hexagonal NaCaLuH$_6$ (P-6), biaxially strained by -0.8% in the (11-20) plane by hybrid DFT (HSE06) => cell volume per atom 10.8 Å³ per atom
In2Ga3P5 (Imm2), +1.6% biaxial strain in the (100) plane by DFT (PBEsol) => cell volume per atom 22.6 Å³ per atom
rhombohedral CAl$_4$Br$_6$O (R3m) by DFT (LDA) => cell volume per atom 26.8 Å³ per atom
rock-salt tin monosulfide (Fm-3m), P = 4.5 GPa by revTPSS => cell volume per atom 22.7 Å³ per atom; vs experiment: SnS (Fm-3m) at ambient pressure: volume 24.39 Å³/atom (diffraction)
tetragonal Mg$_3$NbAu$_4$ (P4/mmm), biaxially strained by +1% in the (001) plane by MS-PBEl => cell volume per atom 17.4 Å³ per atom
monoclinic In$_4$Ga$_2$AlAs$_7$ (C2), biaxially strained by +1.6% in the (001) plane by vdW-DF3-opt1 => cell volume per atom 26.5 Å³ per atom
tetragonal SbOBr (antimony oxybromide) (P4/nmm), biaxially strained by +1.5% in the (001) plane by rev-vdW-DF2 => cell volume per atom 20.2 Å³ per atom
triclinic H$_3$Se$_2$ (P1), P = 1 GPa by rev-vdW-DF2 => cell volume per atom 15.4 Å³ per atom
trigonal ordered In$_{0.25}$Ga$_{0.75}$P$_{0.5}$As$_{0.5}$ (P3m1) by DFT (PBEsol) => cell volume per atom 22.7 Å³ per atom
cubic Cs$_3$SO$_4$H (P-43m), ε_[111] = +2%, uniaxial by PET-OMat-S (machine-learned potential) => cell volume per atom 25.0 Å³ per atom
monoclinic Ag$_7$Zn$_3$ (C2/m), biaxially strained by -2% in the (001) plane by hybrid DFT (HSE06) => cell volume per atom 16.6 Å³ per atom
trigonal Nb$_2$Co$_4$Si$_3$ (P-3m1) by DFT (r2SCAN) => cell volume per atom 12.7 Å³ per atom
TaCu3 (P63/mmc) by DFT (PBEsol) => cell volume per atom 13.0 Å³ per atom
monoclinic Cu$_3$AsS$_4$ (Pc) by PET-OMAD-S (machine-learned potential) => cell volume per atom 17.8 Å³ per atom; vs experiment: Cu3AsS4 (Pmn21): volume 18.27 Å³/atom (diffraction)
trigonal Ga$_2$AlN$_2$P (P3m1), P = 10 GPa by DFT (PBEsol) => cell volume per atom 12.8 Å³ per atom
tetragonal AgCu (P4/mmm), ε_[110] = -2.25%, uniaxial by DFT (PBEsol) => cell volume per atom 14.0 Å³ per atom